Computed values

- SnGe(0001) surface [R-3m], hydrogen-terminated film, 14.1 Å thick: GGA-PBEsol surface energy relative to the bulk and H2 molecules 0.424 J/m²
- Ti3Sn2Sb2 [C2/m], (110) surface, 8.0 Å film: PET-OMat-S (machine-learned potential) surface energy 0.75 J/m2
- Na4PBr [R-3m], Te_Br, substitution level 1/4: vdW-DF2 (remark: doubtful: the moment doesn't fit the electron count, so bands are partly filled on this k-mesh) net spin moment of the cell 0.778 μB, largest spin moment on one atom 0.198 μB
- Ti3Zn2O8(0001) surface [R-3m], 9.4 Å slab: GGA-PBEsol calculated band gap 2.50 eV
- Pb2Si3Ge5 [Imm2]: r²SCAN energy of formation 0.16 eV/atom
- In4Al3GaAs4Sb4 [R3m]: PET-MAD-S 1.6 (machine-learned potential) energy of formation -0.34 eV/atom
- InAlSc2N4 [Pmmm]: MACE-MPA-0+D3(BJ) (machine-learned potential) transverse speed of sound in a polycrystal 5.007 km/s, elastic Debye temperature 744.2 K
- Ga4AlAs4Sb [Cm]: GGA-PBEsol hole mass (harmonic mean over directions) 0.088 m_e
- VTaO5 [P21/m], 2D sheet, 1-layer-thick film: PBE+D3(BJ) ionization energy 8.62 eV
- MnCdSeTe(11-20) surface [R3m], 8.7 Å slab: GGA-PBE (remark: not the ground state) electron affinity 4.15 eV
- tungsten monophosphide [P-6m2], neutral V_P, supercell size: 36 atoms, chemical potential limit: W-rich: MACE-MPA-0 (machine-learned potential) defect formation energy 1.40 eV
- NiCu2, (111) film, about 13 Å thick, with V for the outermost Cu: GGA-PBE mean distance to the nearest neighbour 2.357 Å, height between the outermost atoms 10.90 Å, distance from a replaced site to the nearest atom of the rest of the film 2.321 Å
- MoWSe2Te2, 2D sheet: revPBE hole mass (harmonic mean over directions) 0.622 m_e
- MoWSe4 [Cm]: r2SCAN+D3(BJ) lattice constant a 13.15 Å, lattice constant b 3.304 Å, lattice constant c 5.724 Å, density 8.036 g/cm³, mean distance to the nearest neighbour 2.526 Å, β of the conventional cell 98.34 °
- TiZr2Se6, neutral V_Ti in a sheet, supercell size: 36 atoms: GGA-PBE work function 6.02 eV
- MoWS2Se2 [Cm]: PBE+D3(BJ) volume 18.6 Å³/atom
- WSSe [P3m1], P_Se (site 2 of 4), substitution level 1/12: LDA calculated widest gap near the Fermi level 0.270 eV, calculated gap between filled and empty levels 0.000 eV; vs measured: WSSe (P3m1): optical gap 1.9 eV (film, 1 layer, 0 K, photoluminescence)
- BiPb(010) surface [P21/m], 9.0 Å slab: GGA-PBEsol surface energy 0.39 J/m2
- GeSi9C4 [Cm], neutral Si_i, 42 atoms per supercell, pure elements as reference: GGA-PBEsol defect formation energy 3.21 eV
- Al4PAs2Sb [P3m1], Sn_P, substitution level 1/4: GGA-PBE calculated widest gap near the Fermi level 0.494 eV, calculated gap between filled and empty levels 0.000 eV
- SnMg3, thin film exposing the (0001) face, about 10 Å thick, with cadmium in place of the outermost magnesium: GGA-PBE work function 3.72 eV
- Re2Nb3Sc [Imm2]: RPBE density of states within about 0.4 eV of the Fermi level 0.573 states/eV per atom
- Ni2GeSi(110) surface [Pmm2], 9.1 Å slab: GGA-PBEsol density of states within about 0.2 eV of the Fermi level 0.286 states/eV per atom
- Bi4Se4I3Br [Pm]: GGA-PBEsol (remark: doubtful: the cell and its end members may not have kept one structure) energy of mixing from BiSeI and BiSeBr in the Pnma structure 2.274 meV/atom